Computed values

Task: estimate the r2SCAN result for SiGe (space group P-6m2, no. 187) (biaxially strained by -1.5% in the (10-10) plane).
Answer: c lattice constant 6.355 Å, mass per unit volume 4.019 g/cm^3, mean distance to the closest neighbouring atom 2.357 Å, minimum first-shell coordination distance d_min of Si 2.339 Å, longest Si bond length in the first coordination shell 2.389 Å and out-of-plane strain normal to (10-10) 0.625 %

Measurements on Sr2OI2 (Ibam) find a volume of 31.09 Å³/atom (173 K, diffraction).
Q: What does PBE give for Sr2OI2 (space group Ibam, no. 72)?
A: The volume is 33.0 Å3/atom.

Task: estimate the MACE-MPA-0 (machine-learned potential) result for Y3AlO6 (space group Cm, no. 8) (remark: without LO-TO splitting).
Answer: highest Γ-point phonon frequency 750 1/cm

As measured, unstrained AlN (P63mc) has a volume of 10.43 Å³/atom (diffraction).
Q: What does PBEsol+D3(BJ) give for AlN (space group Fm-3m, no. 225) (biaxially strained by -1% in the (001) plane)?
A: The volume is 8.1 Å3/atom.

Q: What does HSE06 give for a sheet of MoS2?
A: The calculated band gap is 2.37 eV.

When unstrained CrP (Pnma) is measured, the volume is 12.47 Å³/atom (diffraction).
Task: estimate the PET-OMat-S (machine-learned potential) result for MnP-type CrP (biaxially strained by -0.75% in the (001) plane).
Answer: volume 12.1 Å3/atom

Q: What does PET-OMAD-S (machine-learned potential) give for SnBeTe2 (space group R-3m) (at 3 GPa)?
A: The volume is 22.9 Å3/atom.

Q: What does GFN1-xTB (tight binding) give for Ge2C3 (space group R3m, no. 160)?
A: The N(E) within ~0.2 eV of EF is 0.152 states/eV per atom.

Q: What does PBEsol give for cubic inverse perovskite Ba3NSb?
A: The lowest optical phonon frequency at Γ (imaginary shown as negative) is -171.6 1/cm.

Task: estimate the PBEsol result for Ta2W3 (space group Fmmm) (+1.2% biaxial strain in the (010) plane).
Answer: longest Ta bond length in the first coordination shell 2.812 Å and out-of-plane strain normal to (010) -1.333 %

Q: What does r2SCAN+rVV10 give for CoAgAl2 (space group P4/mmm, no. 123)?
A: The N(E) within ~0.2 eV of EF is 0.229 states/eV per atom, the average Fermi velocity is 8.807 10⁵ m/s, the near-EF spin polarization is 19.14 % and the largest local spin magnetic moment μ_spin is 0.782 μB.

Task: estimate the revTPSS result for a sheet of Hf2Se3S (-1.6% uniaxial strain along a shortest lattice vector).
Answer: EA 5.09 eV

Task: estimate the PET-OMat-S (machine-learned potential) result for Ni3Cu3Sn2 (space group Amm2).
Answer: volume 13.6 Å3/atom

When LiTaO3 (rhombohedral, R3c) is measured, the formation enthalpy is -1416 kJ/mol (powder, 298 K, oxide melt solution calorimetry with thermochemical cycle).
Task: estimate the r2SCAN+rVV10 result for LiTaO3 (space group P4/mbm, no. 127) (remark: doubtful: it includes the strain energy of another functional's geometry).
Answer: ΔEf -2.91 eV per atom

Q: What does rev-vdW-DF2 give for GaBN2 (space group P-6m2, no. 187)?
A: The volume is 12.2 Å3/atom.

In experiments on CuAl0.5Ga0.5O2 (alloy, R-3m), the band gap is 2.84 eV (optical absorption).
Q: What does PBE+U give for Cu2GaAlO4 (space group C2/m, no. 12)?
A: The calculated band gap is 1.45 eV.

Task: estimate the r2SCAN result for LaYO3 (space group C2/m) (-2% biaxial strain in the (001) plane).
Answer: hole conductivity effective mass (directional harmonic mean) 1.906 m_e, strain-induced change in total energy 10.94 meV atom⁻¹ and mean in-plane stress (negative in compression) -5.701 GPa

In experiments on Mg2SiO4 (Fd-3m), the formation enthalpy is -2133 kJ/mol, or -3.1584 eV/atom (γ, 298 K).
Task: estimate the PBEsol result for Mg2SiO4 (space group Fd-3m).
Answer: ΔEf -2.80 eV per atom

Q: What does PBEsol give for CuF (space group P63/mmc, no. 194)?
A: The average Fermi velocity is 1.526 10⁵ m/s.

Q: What does PET-MAD-S 1.6 (machine-learned potential) give for SnSi2Ge3 (space group Cc, no. 9) (biaxially strained by -0.75% in the (001) plane)?
A: The volume is 23.3 Å3/atom.

Q: What does PBE give for CdZnTe2 (space group R3m, no. 160) (at 2 GPa)?
A: The lowest optical phonon frequency at Γ (imaginary shown as negative) is 30.53 1/cm.

Experimentally, unstrained WSi2 (I4/mmm) has a volume of 13.48 Å³/atom (diffraction).
Task: estimate the LAK result for tetragonal WSi2 (biaxially strained by -2.4% in the (001) plane).
Answer: volume 13.0 Å3/atom

Q: What does r2SCAN+D3(BJ) give for CuIn (space group Pm-3m)?
A: The N(E) within ~0.2 eV of EF is 0.375 states/eV per atom.

Q: What does HSE06@PBE give for a two-dimensional (2D) nanosheet of BiSbTe3 (ε_biax = +3.2% in plane)?
A: The calculated min. direct gap is 1.350 eV.